Computed values

We ran r²SCAN on In substituting for Pd in Cs2PdCl4 (space group P4/mmm) (1 in 4) and found that its net spin moment of the cell is 1 μB and its largest spin moment on one atom is 0.332 μB.
When the (001) surface of diamond-cubic Ge (space group Fd-3m) (4.3 Å film, hydrogen-capped) is calculated with HSEsol, the theoretical band gap is 2.90 eV.
We ran GGA-PBE on a neutral potassium vacancy defect (VK) in KBBF (KBe2BO3F2) (space group R32) (36-atom cell, from the pure elements) and found that its defect formation energy is 6.23 eV.
We ran PBE+rVV10L on ordered PdTe0.5Se1.5 (space group P2_1) (remark: doubtful: it includes the strain energy of another functional's geometry) and found that its energy of formation is -0.27 eV/atom.
When Rb2Sn2O3 (space group R-3m) is calculated with r²SCAN, the volume is 23.3 Å³/atom. In the lab, it shows a volume of 23.07 Å³/atom (diffraction).
When neutral zinc on the tin site (ZnSn) in ZnSnS3 (space group R3c) (30-atom cell) is calculated with HSE (remark: doubtful), the theoretical widest gap near the Fermi level is 0.776 eV, the net spin moment of the cell is 2 μB and the largest spin moment on one atom is 0.198 μB.
When a (100)-oriented Ni2Cu3 surface (space group C2/m) (10.8 Å film) is calculated with r2SCAN+rVV10 (remark: doubtful: it includes the strain energy of another functional's geometry), the surface energy is 2.60 J/m2.
We ran GGA-PBE on a neutral N-on-P antisite in Hf2Nb2C2PN (space group I4/mmm) (32-atom cell, from the pure elements) (remark: doubtful: it includes the strain energy of another functional's geometry) and found that its defect formation energy is -2.69 eV.
When a (110)-oriented film of Na2HgO2 (about 7 Å thick, with Ca for the outermost Hg) is calculated with GGA-PBE, the mean distance to the nearest neighbour is 2.170 Å, the height between the outermost atoms is 6.546 Å and the distance from a replaced site to the nearest atom of the rest of the film is 2.071 Å.
We ran r²SCAN on a (010)-oriented Ti3CrCN3 surface (space group Cm) (4.5 Å film) (remark: doubtful) and found that its work function is 3.76 eV.
When ordered GaSb0.25P0.75 (space group P-43m) is calculated with GFN1-xTB (tight binding), the volume is 23.9 Å³/atom.
When a (100)-oriented GeSc2Se2Te2 surface (space group Imm2) (8.6 Å film) is calculated with GGA-PBE, the mean distance to the nearest neighbour is 2.678 Å, the distance between the film's outermost nuclei is 6.978 Å and the shortest distance between two atoms is 2.541 Å.